DFT results

PBEsol run on (11-20) NaSbTe2 surface (space group P3m1, trigonal), 13.0-Å-thick slab finished: distance between the film's outermost nuclei = 11.35 Å
PBEsol run on (10-11) Ba2P surface (space group R-3m, rhombohedral), 3.9-Å-thick slab finished: surface energy = 0.42 J/m2
rev-vdW-DF2 run on boron monophosphide (BP) (space group P6_3/mmc, hexagonal), two-dimensional structure, 5 monolayers finished: ionization energy = 5.33 eV
WC run on L10 CoPt (space group P4/mmm), (101) surface, 13.1 Å film finished: net moment = 1.15 μB/atom
PBEsol run on (11-20) NiAl7 surface (space group P-6m2, hexagonal), 5.7-Å-thick slab finished: mean distance to the nearest neighbour = 2.561 Å, distance between the film's outermost nuclei = 4.126 Å, shortest distance between two atoms = 2.328 Å
PBEsol run on GeSi5 (space group Imm2, orthorhombic) finished: computed smallest direct gap = 0.918 eV
AM05 run on (010) ordered Zr0.5Ti0.5O2 surface (space group P2_1/m, monoclinic), 5.8-Å-thick slab finished: ionization energy = 7.31 eV
vdW-DF run on GaAlN2 (space group P3m1), (11-20) surface, 9.4 Å film (remark: doubtful: it includes the strain energy of another functional's geometry) finished: surface energy = 2.12 J/m2
PBEsol run on (11-20) KSn2AsBr2 surface (space group P-6m2, hexagonal), 4.2-Å-thick slab finished: ionization energy = 4.50 eV
PBE run on InGaAsP (space group P3m1), (11-20) surface, 6.2 Å film finished: surface energy = 0.52 J/m2
LDA (VWN) run on (001) rock-salt indium monophosphide surface (space group Fm-3m, cubic), 10.9-Å-thick slab (remark: doubtful: it includes the strain energy of another functional's geometry) finished: surface energy = 0.52 J/m2; vs experimental value: InP (F-43m): surface energy = 0.86 J/m² ((110) face, fracture surface energy)
PBE run on L12 MnPt3 (space group Pm-3m, cubic), Cr substitutional on Mn (Cr_Mn), sublattice concentration 1/8 finished: density of states within about 0.4 eV of the Fermi level = 0.883 states/eV per atom, spin polarisation near the Fermi level = 35.31 %, net spin moment of the cell = 32.71 μB, largest spin moment on one atom = 3.838 μB
LDA run on titanium monosilicide (TiSi) (space group Cmmm, orthorhombic), (010) face, 8.1-Å-thick slab finished: work function = 3.85 eV
PBEsol run on (010) ordered Ge0.5Si0.5O2 surface (space group P2_12_12, orthorhombic), 7.0-Å-thick slab finished: computed band gap = 2.60 eV
PBE run on Na3BiO4 (space group Cmmm, orthorhombic), at a (001) biaxial strain of -0.8%, indices referred to the ordered structure's axes finished: computed widest gap near the Fermi level = 1.456 eV, computed gap between filled and empty levels = 0.827 eV; vs experimental value: unstrained Na3BiO4 (monoclinic, P2/c): band gap = 2.61 eV (powder)
PBE run on Sc3Al2N5 (space group C2/m), (100) surface, 17.6 Å film (remark: doubtful: it includes the strain energy of another functional's geometry) finished: surface energy = 3.04 J/m2
PBEsol run on α-molybdenum diboride (space group P6/mmm, hexagonal) finished: density of states within about 0.2 eV of the Fermi level = 0.488 states/eV per atom, mean Fermi velocity = 6.478 10⁵ m/s
rVV10 run on ScGe2SbTe5 (space group P3m1, trigonal), Br substitutional on Te (Br_Te) (next to 3 Sc), sublattice concentration 1/20 finished: lattice constant a = 4.276 Å, lattice constant c = 17.39 Å, mean distance from the doped site to its 3 nearest neighbours = 2.877 Å, change in volume per atom = 0.255 %
PBE run on (11-20) ordered SnS0.5Se0.5 surface (space group R-3m, rhombohedral), 6.2-Å-thick slab finished: work function = 4.28 eV
PET-OMAD-S (machine-learned potential) run on (100) LaPd2Ge2 surface (space group I4/mmm, tetragonal), 4.3-Å-thick slab finished: surface energy = 1.10 J/m2
PBEsol run on InGa4AlN6 (space group P3m1), neutral N vacancy (site 4 of 6), 36-atom cell (remark: doubtful) finished: net spin moment of the cell = 0.125 μB, largest spin moment on one atom = 0.010 μB
r²SCAN run on Sn3PbSi4C5Ge3 (space group Pm) finished: energy of formation = 0.50 eV/atom
RPBE run on Ni3Sn (space group P63/mmc), (0001) surface, 10.5 Å film (remark: doubtful) finished: density of states within about 0.2 eV of the Fermi level = 0.834 states/eV per atom
PET-MAD-S 1.6 (machine-learned potential) run on (010) ordered Cs0.5Rb0.5 surface (space group P2_1/m, monoclinic), 16.8-Å-thick slab finished: surface energy = 0.06 J/m2
LDA run on D023 zirconium trialuminide (space group I4/mmm, tetragonal), neutral Zr-on-Al antisite defect (Zr_Al) (site 1 of 3), Al-rich limit, 40-atom supercell (remark: doubtful: it includes the strain energy of another functional's geometry) finished: defect formation energy = 3.72 eV
PBE+D3(BJ) run on ordered InSe0.5S0.5 (space group R3m, rhombohedral), two-dimensional structure, 3 monolayers finished: computed smallest direct gap = 0.942 eV
r²SCAN run on Ga2GeSiO7 (space group Cm, monoclinic) finished: mean electron mass = 0.35 m_e
PBE run on TiC (space group P63/mmc), P substituting for C, 1 in 16 (remark: doubtful) finished: substitution energy = 0.61 eV
LDA run on In3PAsSb (space group Imm2) finished: lattice constant a = 4.307 Å, lattice constant b = 4.308 Å, lattice constant c = 18.21 Å, density = 5.622 g/cm³, mean distance to the nearest neighbour = 2.607 Å, shortest distance between two atoms = 2.558 Å
PBE+D3(BJ) run on SnMoS4 (space group Pmmn, orthorhombic), two-dimensional structure, 2 monolayers finished: cleavage energy = 0.47 J/m2
MACE-MPA-0 (machine-learned potential) run on CoPtGe2 (space group Pmn2_1, orthorhombic) (remark: without LO-TO splitting) finished: top optical phonon = 261 cm-1
PBEsol run on (110) Ni2AuBi surface (space group Fm-3m, cubic), 4.4-Å-thick slab finished: surface energy = 0.84 J/m2